1. SnGe3Br8 in P-6m2, biaxial ε∥ = -1.5%, (0001) plane: HSE06@PBE calculated smallest direct gap 2.807 eV
2. strontium phosphide Sr3P4 in Fdd2: DFT-PBEsol calculated smallest direct gap 1.008 eV
3. B1 strontium monotelluride, ε_[111] = +1%, uniaxial: DFT-r2SCAN calculated smallest direct gap 2.896 eV [measured: unstrained SrTe (Fm-3m): smallest direct gap 3.6 eV (optical spectroscopy)]
4. zinc-blende magnesium monoxide, with the lattice vectors of ZnO: DFT-HSE06 calculated smallest direct gap 5.519 eV [measured: unstrained MgO (rock salt, Fm-3m): band gap 7.7 eV]
5. HfO2 in P42/nmc, at 4 GPa: DFT-PBEsol calculated smallest direct gap 4.684 eV [measured: HfO2 (monoclinic, P21/c) at ambient pressure: smallest direct gap 5.61 eV (powder, 300 K, diffuse reflectance)]
6. t-zirconium(IV) oxide, biaxial ε∥ = +1.5%, (110) plane: GW (G₀W₀@PBE) calculated smallest direct gap 5.520 eV [measured: ZrO2 (tetragonal, P42/nmc): smallest direct gap 5.87 eV (film, nanostructure, 5 nm layers in Al2O3 nanolaminate, Al2O3 absorption subtracted, optical transmission and reflection)]
7. K2GeBr6 in P21/c: HSE06@PBE calculated smallest direct gap 2.007 eV
8. CdMgCl4, sheet, +3.2% biaxial strain in its plane: DFT (LDA) calculated smallest direct gap 3.768 eV
9. cesium potassium magnesium selenide CsKMgSe2 in P-4m2: DFT-r2SCAN calculated smallest direct gap 2.253 eV
10. Ga5P2As3 in I-4m2, +1% strain along the [100] axis, no transverse cell relaxation: DFT-PBE calculated smallest direct gap 0.553 eV [measured: unstrained GaAs0.6P0.4 (alloy, F-43m): band gap 1.91 eV (300 K)]
11. ZnCdIn4Se8 in C2, +1% uniaxial strain along [001], other dimensions held: DFT-PBEsol calculated smallest direct gap 0.852 eV
12. CuInC2O6 in R-3: DFT-PBE calculated smallest direct gap 0.344 eV
13. LiAgTaNbO6 in C2: HSE06@PBE calculated smallest direct gap 4.670 eV
14. SnMoS4 in P-6m2, +4.5% uniaxial strain along [0001]: PBE+D3(BJ) (remark: doubtful: the gap is so narrow that the bands may be crossed or inverted) calculated smallest direct gap 1.175 eV
15. scandium lead sulfide Sc2PbS4 in Pnma, biaxial ε∥ = +1.2%, (001) plane: DFT-PBE calculated smallest direct gap 1.626 eV
16. Cu3TaSe2S2 in Cmm2: DFT-HSE06 calculated smallest direct gap 3.166 eV
17. SnSiO4 in I-4m2: mBJ calculated smallest direct gap 4.570 eV
18. SnGe3Si2N8 in Pm: DFT (LDA) calculated smallest direct gap 1.944 eV
19. CuGaSiO4 in C2/m: DFT-HSE06 calculated smallest direct gap 1.540 eV
20. MgHgZnTe3 in P3m1: DFT (LDA) calculated smallest direct gap 0.487 eV
21. Al4TeSe2S in P3m1: PBE0@PBE calculated smallest direct gap 2.806 eV
22. Sn2ZrS5Se in P3m1, with the lattice vectors of Sn2PtS5Se: rev-vdW-DF2 calculated smallest direct gap 0.998 eV
23. rock-salt strontium monoselenide: GW (G₀W₀@LDA) calculated smallest direct gap 3.959 eV [measured: smallest direct gap 4.47 eV (NaCl type, single crystal, 2 K, direct gap at X point)]
24. potassium tantalum niobium oxide K2TaNbO6 in Amm2: DFT-PBEsol calculated smallest direct gap 3.936 eV
25. rhombohedral barium metatitanate, -1.5% strain along the [0001] axis, no transverse cell relaxation: PBEsol0 calculated smallest direct gap 5.062 eV [measured: unstrained BaTiO3 (tetragonal, P4mm): smallest direct gap 3.05 eV (single crystal, 298 K, from k^2 extrapolation, optical absorption edge)]
26. Y3C2Br in P-3m1, biaxial ε∥ = +1.5%, (0001) plane: HSE06@PBE calculated smallest direct gap 0.922 eV
27. 3R-tungsten(IV) sulfide in R3m, biaxial ε∥ = -2.4%, (0001) plane: MS2 calculated smallest direct gap 2.411 eV [measured: unstrained WS2 (3R, R3m): smallest direct gap 2.06 eV (77 K, A exciton transition energy, exciton binding not added)]
28. Mo2SSe3, two-dimensional (2D) nanosheet, -1.6% in-plane biaxial strain: GLLB-SC calculated smallest direct gap 2.247 eV
29. SnGe6Si3 in Cm, ε_[100] = +1.2%, uniaxial: GFN1-xTB (tight binding) (remark: doubtful: the gap is so narrow that the bands may be crossed or inverted) calculated smallest direct gap 0.464 eV
30. MgB2ZrO6 in R-3: HSE06@PBE calculated smallest direct gap 6.476 eV
31. cadmium gallium tin oxide Cd3Ga2SnO8 in Cm, biaxial ε∥ = +2.4%, (001) plane: HSE06@PBE calculated smallest direct gap 2.007 eV
32. 3R-copper indium oxide, ε_[0001] = -3%, uniaxial: DFT-HSE06 calculated smallest direct gap 2.570 eV